Computed values

WN (tungsten mononitride) (Fm-3m, no. 225) was studied in GGA-PBEsol, where its density of states within about 0.2 eV of the Fermi level equals 0.589 states/eV per atom, its mean Fermi velocity equals 9.074 10⁵ m/s and its energy relative to the wurtzite structure equals 315.6 meV/atom.
CdHgS2 (P-4m2) was studied in GGA-PBEsol, where its lowest optical phonon at the zone centre (negative if imaginary) equals 33.16 cm⁻¹.
PbHg2I6 (R3m) was studied in r2SCAN+D3(BJ) (remark: doubtful: it includes the strain energy of another functional's geometry), where its energy of formation equals -0.7 eV per atom.
Within PET-OMAD-S (machine-learned potential), Co2GeSi (P2_1, no. 4) (-1.6% biaxial strain in the (100) plane) is found to have an energy relative to the unstrained cell of 6.313 meV/atom and a mean in-plane stress, positive in tension of -5.767 GPa.
In2CS (P3m1, no. 156) (+2% biaxial strain in the (0001) plane, other dimensions held) was studied in PBE+D3(BJ), where its energy relative to the unstrained cell equals 9.359 meV/atom and its mean in-plane stress, positive in tension equals 3.387 GPa.
ZnAl2S4 (zinc aluminum sulfide) (Fd-3m, no. 227) (+0.8% uniaxial strain along [110]) was studied in PBE+rVV10L, where its theoretical smallest direct gap equals 2.358 eV.
Within GGA-PBEsol, infinite-layer SrFeO2 is found to have a density of states within about 0.2 eV of the Fermi level of 0.485 states/eV per atom, a mean Fermi velocity of 3.257 10⁵ m/s, a spin polarisation near the Fermi level of -68.73 % and a largest spin moment on one atom of 2.934 μB. When SrFeO2 (P4/mmm) is measured, the ordered moment is 3.6 μB (for Fe, at 10 K, by neutron diffraction, on a powder).
Within r²SCAN, Al2AsN (P4/mmm, no. 123) is found to have a volume of 14 Å³ per atom.
B3N2As (Imm2) was studied in GGA-PBEsol, where its density of states within about 0.2 eV of the Fermi level equals 0.022 states/eV per atom.
Within r2SCAN+rVV10, B1 yttrium monoantimonide is found to have a bulk modulus of 65 GPa. As measured, it has a bulk modulus of 66 GPa (NaCl type).
Within GGA-PBE, InAlN2 (R-3m, no. 166) is found to have a lowest optical phonon at the zone centre (negative if imaginary) of 176.5 cm⁻¹, a mean electronic relative permittivity of 7.576, a long-wavelength refractive index (mean over directions) of 2.752 and a birefringence (extraordinary less ordinary index) of 0.142.
Within rVV10, TaNbO4 (Pmmm, no. 47) (+1% uniaxial strain along [010], other dimensions held) is found to have a theoretical band gap of 0.0 eV.
LiBaCl3 (Pm-3m, no. 221) was studied in PBE0@PBE, where its theoretical smallest direct gap equals 6.398 eV.
KLaTi2O6 (Amm2, no. 38) (+1% biaxial strain in the (001) plane) was studied in r²SCAN (remark: without LO-TO splitting), where its top optical phonon equals 714 cm⁻¹.
InGa2AlO6 (R3, no. 146) (+3% uniaxial strain along [1-100]) was studied in MACE-MPA-0 (machine-learned potential), where its energy relative to the unstrained cell equals 6.500 meV/atom and its uniaxial stress, positive in tension equals 6.555 GPa.
Within GGA-PBEsol, InGa3As4 (P-43m) (+2.4% biaxial strain in the (001) plane, other dimensions held) is found to have a mean in-plane stress, positive in tension of 3.062 GPa.
Within GGA-PBEsol, YScAl2N4 (Pmm2, no. 25) (-1.5% uniaxial strain along [100]) is found to have a mean electron mass of 0.33 electron masses.
TaC (tantalum(IV) carbide) (P-62m, no. 189) was studied in DFT-LDA, where its volume equals 12 Å³ per atom. Experiment gives TaC (Fm-3m) a volume of 11.04 Å³/atom (diffraction).
Within DFT-LDA, hexagonal close-packed nickel is found to have a density of states within about 0.2 eV of the Fermi level of 1.985 states/eV per atom, a mean Fermi velocity of 1.989 10⁵ m/s, a spin polarisation near the Fermi level of -82.44 % and a largest spin moment on one atom of 0.648 μB. In the lab, Ni (fcc, Fm-3m) shows an ordered moment of 0.6 μB (for Ni, 0 K, neutron diffraction).
Within PET-OMat-S (machine-learned potential), AgPdSn (I4/mmm) is found to have an energy of formation of -0.3 eV per atom.
Within r²SCAN, Ga4PAsSb2 (I-4, no. 82) (remark: doubtful) is found to have a mean electron mass of 0.16 electron masses.
Hf2SiN4 (I-42d, no. 122) was studied in PET-MAD-S 1.6 (machine-learned potential), where its shear modulus (Hill average) equals 99.22 GPa, its Young's modulus (Hill average) equals 254.5 GPa, its elastic constant C11 equals 314.6 GPa, its elastic constant C12 equals 159.3 GPa, its elastic constant C13 equals 115.4 GPa and its elastic constant C33 equals 344.6 GPa.
Within r²SCAN, TiCoNi2Al2 (Amm2, no. 38) (at 4 GPa) is found to have a lattice constant a of 4.035 Å, a lattice constant b of 4.025 Å, a lattice constant c of 8.910 Å, a density of 6.384 g/cm³, a mean distance to the nearest neighbour of 2.404 Å and a shortest distance from Ni to its first shell of neighbours of 2.379 Å.
CO2 (P6222) was studied in HSE06@PBE, where its theoretical band gap equals 8.5 eV.